First-principles data

We ran HSE on Ba<sub>2</sub>MnO<sub>3</sub> (C2/c, monoclinic) and found that its V/N is 17.8 A^3/atom. In experiments on Ba2MnO3 (Cc), the volume is 17.88 Å³/atom (diffraction).
When Hf3GeN (Cmcm) is calculated with GGA-PBEsol, the V/N is 15.8 A^3/atom.
When Sb<sub>2</sub>SiTi<sub>5</sub> (I4/mcm, tetragonal) is calculated with r²SCAN, the V/N is 17.3 A^3/atom.
We ran r²SCAN on CGe<sub>3</sub>Mo<sub>5</sub> (P6<sub>3</sub>/mcm, hexagonal) and found that its V/N is 14.0 A^3/atom.
We ran r²SCAN on alpha-CoSn<sub>3</sub> and found that its V/N is 21.1 A^3/atom.
We ran r²SCAN on Ni<sub>4</sub>O<sub>9</sub>Ta<sub>2</sub> (P-3c1, trigonal) and found that its V/N is 10.5 A^3/atom.
When CuIn3 (P21/m) is calculated with r²SCAN, the V/N is 21.6 A^3/atom.
When Ba<sub>3</sub>IrMn<sub>2</sub>O<sub>9</sub> (R-3m, rhombohedral) is calculated with r²SCAN, the V/N is 13.3 A^3/atom.
When La2Pt6Si (P-3m1) is calculated with r²SCAN, the V/N is 18.8 A^3/atom.
We ran r²SCAN on O<sub>31</sub>Zr<sub>16</sub> (P1, triclinic) (no spin) and found that its V/N is 12.0 A^3/atom.
When Co<sub>3</sub>Ga<sub>4</sub>O<sub>24</sub>P<sub>6</sub> (P-1, triclinic) is calculated with r2SCAN+U, the V/N is 10.8 A^3/atom.
When Au<sub>4</sub>CuMg<sub>3</sub> (P4/mmm, tetragonal) is calculated with r²SCAN, the V/N is 16.7 A^3/atom.
When La<sub>2</sub>MoO<sub>6</sub> (I-42m, tetragonal) is calculated with r²SCAN, the V/N is 16.6 A^3/atom. In experiments on it, the volume is 14.85 Å³/atom (diffraction).
When LaFeAsO (P4/nmm) is calculated with r²SCAN, the V/N is 18.3 A^3/atom. Experimentally, LaFeAsO (P4/nmm) has a volume of 17.79 Å³/atom (diffraction).
We ran r²SCAN on BaO<sub>6</sub>TeZr (P312, trigonal) and found that its V/N is 16.2 A^3/atom.
When Ce<sub>2</sub>Ga<sub>12</sub>Ni (P4/nbm, tetragonal) is calculated with r²SCAN, the V/N is 18.6 A^3/atom. Experimentally, it has a volume of 18.83 Å³/atom (298 K, diffraction).
We ran r²SCAN on Au<sub>4</sub>La<sub>3</sub> (R-3, rhombohedral) and found that its V/N is 25.7 A^3/atom.
When Ba<sub>7</sub>GeO<sub>48</sub>Ta<sub>16</sub> (P31m, trigonal) is calculated with GGA-PBEsol, the V/N is 15.4 A^3/atom.
When GeH<sub>2</sub>La<sub>2</sub> (I4/mmm, tetragonal) is calculated with r²SCAN, the V/N is 19.2 A^3/atom.
When magnesium metasilicate (MgSiO<sub>3</sub>) (C2/c, monoclinic) is calculated with r²SCAN, the V/N is 11.5 A^3/atom. As measured, MgSiO3 (Pbca) has a volume of 10.39 Å³/atom (diffraction).
We ran r²SCAN on C<sub>6</sub>TaZr<sub>5</sub> (C2/m, monoclinic) and found that its V/N is 12.7 A^3/atom.
When Al7ZrTi8N16 (P-1) is calculated with r²SCAN, the V/N is 9.2 A^3/atom.
When Ge<sub>4</sub>Y<sub>2</sub>Zr<sub>3</sub> (Pnma, orthorhombic) is calculated with r²SCAN, the V/N is 21.1 A^3/atom.
When GeSe<sub>2</sub>Sn (Pmc2<sub>1</sub>, orthorhombic) is calculated with r2SCAN+rVV10, the V/N is 25.4 A^3/atom.